Calculated properties

ScWMoB$_{6}$ in R3m / DFT (r2SCAN) / modulus of rigidity: 241 GPa / modulus of elasticity: 557 GPa
K$_{2}$CdZn$_{2}$GeTe$_{6}$ in C2/c / DFT (r2SCAN) / modulus of rigidity: 9 GPa / modulus of elasticity: 23 GPa
Cd2Si3Se8 in P-4 / DFT (r2SCAN) / modulus of rigidity: 16 GPa / modulus of elasticity: 40 GPa
MnCo2B4 in Immm / DFT (r2SCAN) / modulus of rigidity: 162 GPa / modulus of elasticity: 403 GPa
Ag$_{3}$Sn$_{5}$P$_{6}$ in I$\bar{4}$3m / DFT (r2SCAN) / modulus of rigidity: 30 GPa / modulus of elasticity: 76 GPa
alpha-PbO2-type tin dioxide in Pbcn / DFT (r2SCAN) / modulus of rigidity: 91 GPa / modulus of elasticity: 238 GPa [lab value: SnO2 (P42/mnm): Young's modulus = 262 GPa (single crystal, Voigt-Reuss-Hill average of ultrasonic elastic constants); SnO2 (cassiterite (rutile structure), P42/mnm): shear modulus = 101.8 GPa (298 K, isotropic average)]
YNbB$_{4}$ in Pbam / DFT (r2SCAN) / modulus of rigidity: 179 GPa / modulus of elasticity: 418 GPa
cadmium diarsenide in C222$_{1}$ / DFT (r2SCAN) / modulus of rigidity: 22 GPa / modulus of elasticity: 56 GPa
MgZr2N3 in C2/c / DFT (r2SCAN) / modulus of rigidity: 161 GPa / modulus of elasticity: 389 GPa
LaPr$_{6}$Pd in P$\bar{6}$m2 / DFT (r2SCAN) / modulus of rigidity: 14 GPa / modulus of elasticity: 37 GPa
Sn3Ge in P-4m2 / r²SCAN+rVV10 / modulus of rigidity: 29 GPa / modulus of elasticity: 72 GPa
AgCuF$_{4}$ in P$\bar{1}$ / r²SCAN+U / modulus of rigidity: 18.4 GPa / modulus of elasticity: 50.1 GPa
zinc germanium arsenide in Pmc2$_{1}$ / r²SCAN+rVV10 / modulus of rigidity: 43 GPa / modulus of elasticity: 107 GPa
Zn$_{7}$Ga$_{24}$O$_{4}$N$_{26}$ in Imm2 / DFT (r2SCAN) / modulus of rigidity: 29 GPa / modulus of elasticity: 79 GPa
NaLi$_{3}$Cu$_{2}$Sn$_{2}$ in I$\bar{4}$2d / DFT (r2SCAN) / modulus of rigidity: 34 GPa / modulus of elasticity: 84 GPa
yttrium oxytungstate in P2$_{1}$2$_{1}$2$_{1}$ / DFT (r2SCAN) / modulus of rigidity: 67 GPa / modulus of elasticity: 174 GPa
CsHg$_{2}$F$_{6}$ in Fm$\bar{3}$m / DFT (r2SCAN) / modulus of rigidity: 21 GPa / modulus of elasticity: 57 GPa
L12 TiNi$_{3}$ / DFT (r2SCAN) / modulus of rigidity: 107 GPa / modulus of elasticity: 276 GPa
CuAu-ordered Ga2SbAs in P-4m2 / r²SCAN+rVV10 / modulus of rigidity: 40 GPa / modulus of elasticity: 99 GPa
Na2Ca2N in R-3m / r²SCAN+rVV10 / modulus of rigidity: 9 GPa / modulus of elasticity: 24 GPa
YZrCoNiSb$_{2}$ in R3m / DFT (r2SCAN) / modulus of rigidity: 72 GPa / modulus of elasticity: 180 GPa
SnGeTe2 in Cm / DFT (r2SCAN) / modulus of rigidity: 17 GPa / modulus of elasticity: 42 GPa
ZrSnSe$_{3}$ in R$\bar{3}$ / r²SCAN+rVV10 / modulus of rigidity: 16 GPa / modulus of elasticity: 44 GPa
Au$_{3}$SbS$_{3}$ in R3c / r²SCAN+rVV10 / modulus of rigidity: 17 GPa / modulus of elasticity: 45 GPa
vanadium antimonate in I4$_{1}$md / r²SCAN+U / modulus of rigidity: 109 GPa / modulus of elasticity: 281 GPa
Mg$_{2}$MnIrO$_{6}$ in R3 / DFT (r2SCAN) / modulus of rigidity: 90 GPa / modulus of elasticity: 235 GPa
thorium dodecaboride in Fm$\bar{3}$m / DFT (r2SCAN) / modulus of rigidity: 221 GPa / modulus of elasticity: 504 GPa
In2AsP in P3m1 / r²SCAN+rVV10 / modulus of rigidity: 30 GPa / modulus of elasticity: 79 GPa
ordered Ta$_{0.5}$Nb$_{0.5}$Po$_{3}$ in Amm2 / r²SCAN+rVV10 / modulus of rigidity: 23 GPa / modulus of elasticity: 59 GPa
BaCu6O4 in Pnna / r²SCAN+U / modulus of rigidity: 15 GPa / modulus of elasticity: 41 GPa
HfZnGa2 in I4/mmm / DFT (PBEsol) / modulus of rigidity: 64 GPa / modulus of elasticity: 161 GPa
Li$_{3}$Pd in Fm$\bar{3}$m / DFT (r2SCAN) / modulus of rigidity: 14 GPa / modulus of elasticity: 37 GPa